compound & symmetry & theory & average volume per atom [A^3/atom] & experiment \\
\hline
Sr₁₁In₃Al₄ & Fm3̄m & r²SCAN & 37.6 & - \\
Ba₂Sb₂Se₅ & P2₁ & r2SCAN+rVV10 & 31.4 & - \\
Th2Zn2In & Cmmm & r²SCAN & 24.3 & - \\
Y₃Rh₂PtIn₃ & P6̄2m & r²SCAN & 21.4 & - \\
SrPdAg₂In & Imm2 & r²SCAN & 23.1 & - \\
KNiAsO₄·H₂O & Pmn2₁ & r2SCAN+U & 11.5 & - \\
Pb₂OsO₅ & Immm & r²SCAN & 14.3 & - \\
CuMnF₆ & P1̄ & r2SCAN+U & 11.5 & - \\
CaMg₁₁Pd & C2/m & r²SCAN & 22.8 & - \\
Ra2NiPoO6 & R-3m & r2SCAN+U & 15.4 & - \\
V₂Mo₃Al & C2/m & r²SCAN & 14.7 & - \\
Nb₂V₅W₂ & P1̄ & r²SCAN & 15.0 & - \\
CaSn & I4/mmm & r²SCAN & 28.0 & - \\
RaAl₂Cl₈ & P2/c & r2SCAN+rVV10 & 30.4 & - \\
Mn₄FeCo₁₀Ga₅ & R3̄m & r²SCAN & 11.5 & - \\
W₂Mo₅ & R3̄m & r²SCAN & 15.7 & - \\
SrAl₂Te₄ & Cccm & r2SCAN+rVV10 & 33.1 & - \\
K₃Ca(PO₄)₂ & C2/m & r²SCAN & 14.8 & - \\
ScPd₄Cu & Cmmm & r²SCAN & 15.0 & - \\
C₁₀H₈CdCl₄N₂ & P2₁/c & r2SCAN+rVV10 & 12.4 & - \\
Pr2Rh3Si & R-3m & r²SCAN & 18.4 & - \\
SrCr(PO₄)₂ & P1̄ & r2SCAN+U & 12.6 & - \\
kröhnkite-type Na₂Cd(SeO₄)₂·2H₂O & - & r²SCAN & 11.6 & volume 11.71 Å³/atom (diffraction) \\
Ca₂MgIr₃Ge₄ & P4̄m2 & r²SCAN & 18.6 & - \\